Formula; Space group; System; Method; Remark; Result; expt.
YMn2SnSi; Cmcm, no. 63; -; SevenNet-l3i5 (machine-learned potential); -; incompressibility 96 GPa; -
α-Sn; -; -; DFT (LDA); -; V/N 34.3 Å³ per atom; volume 34.19 Å³/atom (diffraction)
In2Ga2NSb3; P3m1; +2.4% shear strain between [11-20] and [0001]; DFT-PBEsol; -; "density of electronic states g(E) within roughly 0.2 eV on either side of the Fermi level 0.196 states/eV per atom; strain energy 0.956 meV/atom; tangential stress 0.488 GPa"; -
PtCoZnGa; F-43m, no. 216; -; DFT-PBEsol; not the ground state; "density of electronic states g(E) within roughly 0.2 eV on either side of the Fermi level 0.481 states/eV per atom; average Fermi velocity 4.473 10⁵ m/s; electron spin polarization in an energy window around EF 35.74 %; elastic stiffness constant C11 177.1 GPa; elastic stiffness constant C12 198.6 GPa; elastic stiffness constant C44 90.52 GPa"; -
SrPdSn2Si; I4mm, no. 107; -; DFT-r2SCAN; without LO-TO splitting; top zone-centre optical mode 319 1/cm; -
Ti2Pt; I4/mmm, no. 139; -; DFT-PBEsol; -; Debye characteristic temperature from elastic data 368.6 K; -
BaNiF6; R-3m, no. 166; +1% uniaxial deformation along [1-100]; DFT-r2SCAN; -; "lowest ω_opt(Γ) (< 0 if imaginary) -40.96 1/cm; mean high-frequency relative permittivity 2.873; static refractive index n(0) averaged over directions 1.695"; -
BeMgZn2S4; P-42m, no. 111; -0.5% biaxial strain parallel to (100); DFT-PBEsol; -; calculated band gap Eg 2.88 eV; -
SnGe9; R3m, no. 160; -; DFT-PBEsol; -; lowest ω_opt(Γ) (< 0 if imaginary) 38.22 1/cm; -
VWIr2; Cmmm; -; optB86b-vdW; -; "density of electronic states g(E) within roughly 0.2 eV on either side of the Fermi level 0.805 states/eV per atom; average Fermi velocity 4.767 10⁵ m/s"; -
CaAuAs; P-6m2, no. 187; +1.5% uniaxial deformation along [1-100]; DFT-HSE06; -; lowest ω_opt(Γ) (< 0 if imaginary) 44.89 1/cm; -
CdZn4S2Te3; Cm; -; DFT-PBEsol; doubtful; static dielectric constant 11.2; -
NbPt; P4/mmm, no. 123; -; HISS; -; "density of electronic states g(E) within roughly 0.2 eV on either side of the Fermi level 0.352 states/eV per atom; average Fermi velocity 8.905 10⁵ m/s; Voigt–Reuss–Hill shear modulus 146.0 GPa; Young's modulus (Voigt–Reuss–Hill average) 370.4 GPa; elastic stiffness constant C11 543.0 GPa; elastic stiffness constant C12 90.62 GPa"; -
Au2In2Sb; P-3m1, no. 164; -3% uniaxial deformation along [11-20]; DFT-PBEsol; -; density of electronic states g(E) within roughly 0.2 eV on either side of the Fermi level 0.394 states/eV per atom; -
AgAlO2; P6_3/mmc, no. 194; applied [11-20]–[0001] shear of +2.25%; TASK; -; calculated Eg (direct) 3.502 eV; -
D022 VNi3; I4/mmm; +1.6% uniaxial strain along [001]; DFT (LDA); without LO-TO splitting; top zone-centre optical mode 291 1/cm; -
Sb3AsO4F4; P1, no. 1; -; r2SCAN+D3(BJ); -; lowest ω_opt(Γ) (< 0 if imaginary) 64.63 1/cm; -
InAl3P3As; Pm, no. 6; keeping the GaAl3P3As lattice; GFN1-xTB (tight binding); -; lowest ω_opt(Γ) (< 0 if imaginary) 26.64 1/cm; -
Ga2SeS; R3m, no. 160; -1% biaxial strain parallel to (0001); r2SCAN+D3(BJ); -; "strain energy 2.163 meV/atom; direction-averaged in-plane stress σip (positive for tension) -1.449 GPa"; -
MgZnHf4In6; C2/m; -; DFT-r2SCAN; -; calculated band gap Eg 0.00 eV; -
pyrite-type SiN2; -; +1% uniaxial deformation along [110]; DFT-r2SCAN; -; calculated Eg (direct) 6.250 eV; -
Al2Se5; I4/m; +1% biaxial strain in the (001) plane, other dimensions held; HISS; -; calculated Eg (direct) 2.817 eV; -
Pb7SSe5Te; R3m, no. 160; -; DFT-r2SCAN; doubtful; me* 0.16 mₑ; -
ScGa2AlN4; Amm2, no. 38; -; DFT-r2SCAN; -; formation enthalpy -1.14 eV/atom; -